GGA-PBEsol run on RhAg5 (P4/mmm) finished: N(E) within ~0.2 eV of EF = 0.699 states/eV per atom, spin polarisation of the electronic states near the Fermi level = -23.60 %, Hill shear modulus = 42.75 GPa, E_Hill = 116.2 GPa, elastic stiffness coefficient c11 = 207.6 GPa, elastic stiffness coefficient c12 = 86.21 GPa
GGA-PBEsol run on tetragonal LaSiAl3 (I4mm) finished: E_f = -0.39 eV/atom
GGA-PBEsol run on orthorhombic Ga3AlP2Sb2 (Cmm2), +3% uniaxial strain parallel to [001] finished: lowest zone-center optical phonon frequency (negative if imaginary) = 60.41 cm⁻¹
PBEsol+DMFT run on tetragonal IrRhIn2 (P4/mmm) finished: largest paramagnetic-state d-shell local moment at long times = 0.082 Bohr magnetons, max. instantaneous d moment = 1.123 Bohr magnetons, quasiparticle mass enhancement = 1.080
HISS run on orthorhombic Ta4Nb4MnFe (Cmmm) (remark: doubtful: the cells may be in different spin or electronic states, so their differences needn't come from the stated change) finished: energy of mixing ΔE_mix (reference states: Ta2Nb2Mn and Ta2Nb2Fe, both in space group I4/mmm) = 53.59 meV atom⁻¹
r²SCAN+D4 run on rhombohedral GaAlB3N5 (R3m), under biaxial strain of +1.5% in the (0001) plane finished: lowest zone-center optical phonon frequency (negative if imaginary) = 132.3 cm⁻¹, average high-frequency dielectric constant = 4.815, directionally averaged long-wavelength refractive index = 2.194, double refraction (ne − no) = -0.034
r²SCAN+SOC run on monoclinic LaPd2Sn2 (C2/m) finished: N(E) within ~0.2 eV of EF = 0.512 states/eV per atom
GGA-PBEsol run on rhombohedral Sc2GeS (R-3m) finished: E_f = -1.43 eV/atom
BEEF-vdW run on orthorhombic BaSr3SbBr5 (Imm2), under biaxial strain of -0.8% in the (010) plane finished: mean atomic volume = 39.0 Å³ per atom
r²SCAN run on monoclinic K5CuO4 (C2/m) finished: electron band mass = 5.24 mₑ
BLYP run on cubic LiNbIrTl (F-43m) finished: incompressibility = 132 GPa
HSE06 run on trigonal BeZn2Te3 (P3m1) finished: calculated minimum direct band gap = 2.690 eV
r²SCAN run on orthorhombic MgLuAlO4 (Imma), -1% uniaxial strain parallel to [010] finished: lowest zone-center optical phonon frequency (negative if imaginary) = 73.01 cm⁻¹, average high-frequency dielectric constant = 3.341, directionally averaged long-wavelength refractive index = 1.828
GGA-PBEsol run on orthorhombic TiSiO4 (Pnc2) finished: transverse sound velocity vt of the polycrystalline aggregate = 5.195 km/s, Debye temperature from elastic constants = 835.3 K
GGA-PBEsol run on orthorhombic ZrMo2O8, -1% uniaxial strain parallel to [001] finished: mean atomic volume = 17.9 Å³ per atom; vs expt.: unstrained ZrMo2O8 (Pmn21): volume 17.87 Å³/atom (diffraction)
GGA-PBEsol run on trigonal Cd8S3SeTe4 (P3m1) finished: incompressibility = 47 GPa